{"compound": "hexagonal SiGe", "space_group": "No. 194", "system": "+2.4% [11-20] uniaxial strain", "method": "DFT-PBEsol", "atomic volume [Å³/atom]": 22}
{"compound": "orthorhombic ZrVRe", "space_group": "No. 74", "method": "DFT (r2SCAN)", "remark": "doubtful: it includes the strain energy of another functional's geometry", "formation energy from the elements [eV per atom]": -0.4}
{"compound": "monoclinic CdFeZnF6", "space_group": "No. 9", "method": "PBE+U", "atomic volume [Å³/atom]": 14}
{"compound": "rhombohedral CdCrSeTe", "space_group": "No. 160", "method": "DFT-PBEsol", "density [g cm⁻³]": 5.504, "mean nearest-neighbor separation [Å]": 2.594, "unit-cell edge length a [Å]": 4.342, "lattice parameter c [Å]": 20.57, "mean bond length between the Cr site and its 4 nearest neighbours [Å]": 2.569}
{"compound": "monoclinic NbTa3O8", "space_group": "No. 8", "method": "DFT-PBEsol", "electronic density of states near the Fermi level (within about 0.4 eV) [states/eV per atom]": 0.280}
{"compound": "orthorhombic MnCoPtNi", "space_group": "No. 47", "method": "PET-OMat-S (machine-learned potential)", "wavenumber of the lowest-lying optical phonon at the Brillouin zone centre (negative if imaginary) [cm^-1]": 143.6}
{"compound": "cubic NbCo", "space_group": "No. 221", "system": "+1% strain along the [111] axis, no transverse cell relaxation", "method": "MACE-MPA-0 (machine-learned potential)", "strain energy [meV per atom]": 1.122, "uniaxial normal stress (compression negative) [GPa]": 2.426}
{"compound": "TaNSe", "space_group": "P21/c", "method": "WC", "electronic density of states near the Fermi level (within about 0.4 eV) [states/eV per atom]": 0.153}
{"compound": "rhombohedral GeGa2Te4", "space_group": "No. 160", "method": "rev-vdW-DF2", "unit-cell edge length a [Å]": 4.074, "lattice parameter c [Å]": 39.59, "density [g cm⁻³]": 6.324, "mean nearest-neighbor separation [Å]": 2.802, "shortest Ga–neighbor distance in the first coordination shell [Å]": 2.740, "distance from gallium to the furthest atom in its first coordination sphere [Å]": 3.049}
{"compound": "orthorhombic Bi2TiFeO6", "space_group": "No. 38", "method": "LAK", "maximum atom-resolved spin moment [Bohr magnetons]": 3.622}
{"compound": "trigonal BeZn3S4", "space_group": "No. 156", "method": "SevenNet-0 (machine-learned potential)", "G_VRH [GPa]": 32.05, "E_Hill [GPa]": 83.79, "elastic constant C11 [GPa]": 115.2, "elastic constant C12 [GPa]": 54.70, "elastic constant C13 [GPa]": 43.95, "elastic constant C33 [GPa]": 137.4}
{"compound": "AlVTe4", "system": "sheet", "method": "DFT-PBEsol", "remark": "not the ground state", "magnetic moment per atom [Bohr magnetons per atom]": 0.2}
{"compound": "MgCePd", "space_group": "P-62m", "method": "DFT-PBEsol", "unit-cell edge length a [Å]": 7.487, "lattice parameter c [Å]": 4.037, "density [g cm⁻³]": 6.885, "mean nearest-neighbor separation [Å]": 2.855, "experiment": "a = 7.651, c = 4.103 Å"}
{"compound": "ZrNbCN", "space_group": "P3m1", "method": "PET-OMat-S (machine-learned potential)", "atomic volume [Å³/atom]": 12}
{"compound": "CuSe", "space_group": "Cmcm", "system": "+1.5% uniaxial strain along [001]", "method": "PET-MAD-S 1.6 (machine-learned potential)", "strain energy [meV per atom]": 1.362, "uniaxial normal stress (compression negative) [GPa]": 1.449}
{"compound": "GeSSe", "system": "two-dimensional (2D) nanosheet", "method": "PW91", "remark": "doubtful: the smearing may have much effect on the result", "average in-plane Young's modulus of the sheet [N/m]": 57.45}
{"compound": "monoclinic Na6SiWO8", "space_group": "No. 3", "system": "biaxially strained by -1% in the (100) plane", "method": "DFT-PBEsol", "calculated min. direct gap [eV]": 3.059}
{"compound": "trigonal Ga2AlAs2Sb", "space_group": "No. 156", "method": "DFT-PBEsol", "atomic volume [Å³/atom]": 25}
{"compound": "orthorhombic HfTi3Si4", "space_group": "No. 31", "system": "biaxially strained by -1.5% in the (001) plane", "method": "PET-MAD-S 1.6 (machine-learned potential)", "strain energy [meV per atom]": 6.742, "direction-averaged in-plane stress σip (positive for tension) [GPa]": -4.813}
{"compound": "monoclinic Zn4S3Te", "space_group": "No. 8", "method": "HSE06@PBE", "calculated band-gap energy [eV]": 1.8}
{"compound": "RuCo2NiSi8", "space_group": "P2/m", "system": "+1% biaxial strain in the (001) plane, other dimensions held", "method": "GFN1-xTB (tight binding)", "strain energy [meV per atom]": 2.835, "direction-averaged in-plane stress σip (positive for tension) [GPa]": 2.914}
{"compound": "tetragonal SrPbZr2O6", "space_group": "No. 123", "method": "DFT (r2SCAN)", "formation energy from the elements [eV per atom]": -3.1}
{"compound": "rhombohedral gallium monosulfide", "space_group": "No. 166", "system": "biaxially strained by +2.4% in the (0001) plane", "method": "DFT (LDA)", "atomic volume [Å³/atom]": 21, "experiment": "unstrained GaS (P63/mmc): volume = 21.57 Å³/atom (diffraction)"}
{"compound": "monoclinic NbW2TaSi5", "space_group": "No. 8", "method": "DFT-PBEsol", "formation energy from the elements [eV per atom]": -0.3}